LDA run on KI (#63) finished: V/N = 36.3 Å³/atom [expt.: KI (Fm-3m): volume 43.78 Å³/atom (diffraction)]
PBE run on SrCaAl₂O₆ (#123), at 9 GPa finished: V/N = 10.4 Å³/atom
LAK run on NbP (#109) finished: V/N = 16.3 Å³/atom
PBE run on cubic spinel CdIn₂O₄ finished: crystallographic density Dx = 6.698 g cm⁻³, mean NN distance = 2.212 Å, a = 9.304 Å, In-site bond length averaged over the 6 nearest neighbours = 2.209 Å [expt.: density 6.92 g/cm³ (spinel, powder), a = 9.167 Å (spinel)]